| crystal | symmetry | system | functional | remark | bulk resistivity at room temperature [micro-ohm cm] | experimental value |
|---|---|---|---|---|---|---|
| RhPt | P4/mmm | - | DFT-PBEsol | - | 6.1 | - |
| TiPtAuLi | I-4m2 | on the lattice of TiPtAuCu | DFT-PBEsol | doubtful | 28.8 | - |
| Ti$_3$Nb$_2$HfN$_6$ | P312 | - | DFT-r2SCAN | - | 45.4 | - |
| VZr$_3$N$_4$ | Pmm2 | - | DFT-r2SCAN | - | 63.0 | - |
| LaYPd4Al2 | P-6m2 | - | DFT-r2SCAN | - | 17.8 | - |
| GaCuMg$_2$Sr | I4mm | with the lattice vectors of SrMg$_2$AuGa | DFT-PBEsol | - | 15.6 | - |
| Cu | Fm-3m | -1% uniaxial strain along [001] | DFT-PBEsol | - | 1.6 | unstrained Cu (fcc, Fm-3m): resistivity 1.72 μΩ cm (293 K) |
| TaPdCu | P-6m2 | on the lattice of TaNiCu | DFT-PBEsol | - | 13.2 | - |
| AlRu$_3$NbTi | Amm2 | - | DFT-PBEsol | - | 11.4 | - |
| VTi$_3$CN$_3$ | Pmm2 | - | DFT-r2SCAN | - | 45.2 | - |
| CaF2-type Ga$_2$Pt | - | under uniaxial strain of +1% in the [001] direction | DFT-PBEsol | - | 11.3 | unstrained Ga2Pt (Fm-3m): resistivity 19.05 μΩ cm (single crystal, 293 K, four-probe) |
| TiW2 | I4/mmm | - | DFT-r2SCAN | - | 14.9 | - |
| Ga$_4$BaSi$_3$ | P4/mmm | with the lattice vectors of BaGa$_4$Al$_3$ | DFT-r2SCAN | - | 34.1 | - |
| Pt$_5$Mo | P-62m | - | DFT-PBEsol | - | 43.9 | - |
| Ir2PdGa3 | P4/mmm | - | DFT-PBEsol | - | 14.9 | - |
| In$_2$RuHf$_3$ | P4/mmm | - | DFT-r2SCAN | - | 94.2 | - |
| NbTi$_3$C$_2$N$_2$ | P4mm | - | DFT-r2SCAN | doubtful | 28.1 | - |
| Pt$_2$Ta | Cmcm | - | DFT-PBEsol | - | 22.5 | - |
| VTi$_3$ | Cmcm | - | DFT-PBEsol | doubtful | 138.2 | - |
| Pd$_2$LaBaAs$_2$ | P-3m1 | - | DFT-PBEsol | - | 26.0 | - |
| NbTaC | P21/m | - | DFT-r2SCAN | - | 18.1 | - |
| Al$_2$HfSi | Cmcm | - | DFT-PBEsol | - | 18.6 | - |
| Al$_3$CuNiCo | P3m1 | - | DFT-r2SCAN | - | 8.4 | - |
| NbW$_3$C$_4$ | P-6m2 | - | DFT-PBEsol | - | 22.4 | - |